Calculated properties

crystal	space group	case	theory	remark	result	measured
AlB2-type niobium diboride	-	+6.75% [1-100]/[11-20] shear strain	r²SCAN	-	density of states within about 0.2 eV of the Fermi level 0.331 states/eV per atom; mean Fermi velocity 8.341 10⁵ m/s; energy relative to the unstrained cell 32.57 meV/atom; shear stress 16.65 GPa	-
ZrSn2Se5Te	P3m1, trigonal	-	rMS-RPBEl	-	density of states within about 0.2 eV of the Fermi level 0.151 states/eV per atom	-
Pt5Ir	C2/m, monoclinic	-	HSE	-	density of states within about 0.2 eV of the Fermi level 1.000 states/eV per atom	-
La2InTe	R-3m	-	LAK	-	density of states within about 0.2 eV of the Fermi level 0.474 states/eV per atom; mean Fermi velocity 4.817 10⁵ m/s	-
D019 GaFe3	-	magnetic ordering: UUD	LDA (VWN)	doubtful: the run may have ended in a false, metastable or unconverged electronic or spin state	density of states within about 0.2 eV of the Fermi level 1.858 states/eV per atom; spin polarisation near the Fermi level -6.77 %; largest spin moment on one atom 2.018 μB; energy relative to the parallel start 197.9 meV per Fe atom	GaFe3 (Fm-3m): ordered moment = 2.5 μB (for Fe)
ordered Ga2Se2Te0.5S0.5	C2/m, monoclinic	-	r2SCAN+rVV10	-	density of states within about 0.2 eV of the Fermi level 0.130 states/eV per atom	-
CdPb3Se4	P4/mmm, tetragonal	-3% uniaxial deformation along [110]	r²SCAN	-	density of states within about 0.2 eV of the Fermi level 0.014 states/eV per atom; energy relative to the unstrained cell 10.69 meV/atom; uniaxial stress, positive in tension -4.217 GPa	-
Ir8Si	I4/mmm, tetragonal	at the lattice parameters of Ni8Si	optB88-vdW	-	density of states within about 0.2 eV of the Fermi level 0.752 states/eV per atom	-
VHf6Sb2	P-62m, hexagonal	+1.8% [1-100]/[0001] shear strain	GGA-PBEsol	-	density of states within about 0.2 eV of the Fermi level 0.758 states/eV per atom; energy relative to the unstrained cell 1.742 meV/atom; shear stress 1.507 GPa	-
OsV5Si2	P-4m2, tetragonal	-	r2SCAN-L	-	density of states within about 0.2 eV of the Fermi level 0.495 states/eV per atom	-
RuPu	Pm-3m, cubic	+1.6% uniaxial deformation along [110]	PBEsol+SOC	doubtful	density of states within about 0.2 eV of the Fermi level 2.416 states/eV per atom; largest spin moment on one atom 4.221 μB; largest orbital moment on one atom, in size 1.872 μB	-
Ag4Au	I4/m, tetragonal	-	r²SCAN	-	density of states within about 0.2 eV of the Fermi level 0.253 states/eV per atom; shear modulus (Hill average) 29.91 GPa; Young's modulus (Hill average) 82.38 GPa; elastic constant C11 146.2 GPa; elastic constant C12 92.06 GPa; elastic constant C13 98.75 GPa	-
B2 RuV	-	+2.4% uniaxial deformation along [111]	SCAN	-	density of states within about 0.2 eV of the Fermi level 1.510 states/eV per atom; mean Fermi velocity 3.238 10⁵ m/s; energy relative to the unstrained cell 4.444 meV/atom; uniaxial stress, positive in tension 6.118 GPa	-
Cr3NbC2N2	C2/m, monoclinic	-	HSE	-	density of states within about 0.2 eV of the Fermi level 0.243 states/eV per atom	-
Ga4Co2Sc	R-3m, rhombohedral	at the lattice parameters of ScIr2Ga4	GGA-PBEsol	-	density of states within about 0.2 eV of the Fermi level 0.663 states/eV per atom; shear modulus (Hill average) 31.14 GPa; Young's modulus (Hill average) 82.40 GPa; elastic constant C11 128.1 GPa; elastic constant C12 65.20 GPa; elastic constant C13 44.84 GPa	-
Ca2Ni2Cu	Immm	-	PBEsol+SOC	-	density of states within about 0.2 eV of the Fermi level 0.495 states/eV per atom	-
Zn2MnSrBaAs2O2	I4mm, tetragonal	+1% biaxial strain in (001), no Poisson relaxation	GGA-PBEsol	-	density of states within about 0.2 eV of the Fermi level 0.341 states/eV per atom; spin polarisation near the Fermi level -73.00 %; largest spin moment on one atom 4.033 μB; energy relative to the unstrained cell 1.860 meV/atom; mean in-plane stress, positive in tension 1.663 GPa	-
RuMnBr6	C2/m, monoclinic	-1.6% (010) biaxial strain	DFT-LDA	-	density of states within about 0.2 eV of the Fermi level 0.846 states/eV per atom; spin polarisation near the Fermi level -9.26 %; largest spin moment on one atom 4.061 μB	-
AuPd2Nb	R-3m, rhombohedral	-	DFT-LDA	-	density of states within about 0.2 eV of the Fermi level 0.749 states/eV per atom; mean Fermi velocity 5.177 10⁵ m/s	-
titanium(IV) selenide	P63mc, hexagonal	-2% (0001) biaxial strain	MS1	-	density of states within about 0.2 eV of the Fermi level 0.261 states/eV per atom	-
Ca4NiAu3	Pmm2	-	r²SCAN	-	density of states within about 0.2 eV of the Fermi level 0.445 states/eV per atom	-
Ni5Pd2Fe	I4/mmm, tetragonal	at a pressure of 1.5 GPa	GGA-PBEsol	-	density of states within about 0.2 eV of the Fermi level 0.926 states/eV per atom; spin polarisation near the Fermi level -56.87 %; largest spin moment on one atom 2.814 μB	-
NiTa2As	P21/m, monoclinic	+2% biaxial strain in (100), no Poisson relaxation	GGA-PBEsol	-	density of states within about 0.2 eV of the Fermi level 0.549 states/eV per atom; energy relative to the unstrained cell 17.50 meV/atom; mean in-plane stress, positive in tension 9.003 GPa	-
HfFeBC	P4/nmm	-	LDA+SOC	not the ground state	density of states within about 0.2 eV of the Fermi level 0.412 states/eV per atom; largest spin moment on one atom 1.252 μB; largest orbital moment on one atom, in size 0.045 μB	-
Cd2PtSn	Cmc21	+0.5% uniaxial strain along [001]	optB88-vdW	-	density of states within about 0.2 eV of the Fermi level 0.349 states/eV per atom	-
Pd2V5	I4/mmm, tetragonal	at the lattice parameters of Ta5Pd2	mBEEF	-	density of states within about 0.2 eV of the Fermi level 1.274 states/eV per atom	-
GaAl4Zn3	R-3m, rhombohedral	+1.2% [1-100]/[11-20] shear strain	optB88-vdW	-	density of states within about 0.2 eV of the Fermi level 0.341 states/eV per atom; energy relative to the unstrained cell 0.245 meV/atom; shear stress 0.348 GPa	-
Zn5NiTi2	I4/mmm, tetragonal	-	HISS	-	density of states within about 0.2 eV of the Fermi level 0.450 states/eV per atom	-
BaCo2Ge	P63/mmc	-	HSE	-	density of states within about 0.2 eV of the Fermi level 0.263 states/eV per atom; spin polarisation near the Fermi level 5.28 %; largest spin moment on one atom 2.015 μB	-
palladium monoselenide	R-3m, rhombohedral	-	optPBE-vdW	-	density of states within about 0.2 eV of the Fermi level 0.601 states/eV per atom; mean Fermi velocity 6.007 10⁵ m/s	-
FeCuLuBaO5	P4mm, tetragonal	-	MVS	not the ground state	density of states within about 0.2 eV of the Fermi level 0.111 states/eV per atom; spin polarisation near the Fermi level 31.57 %; largest spin moment on one atom 4.019 μB	-
Mg4RhNi2Ag	R-3m	-	GGA-PBEsol	-	density of states within about 0.2 eV of the Fermi level 0.520 states/eV per atom	-